How well do first-principles methods describe C2H8Cl2MnN4O2 (Iba2)?

Volume: calculated: r²SCAN+rVV10 10.54 Å³/atom | measured: 11.13 Å³/atom (295 K, diffraction)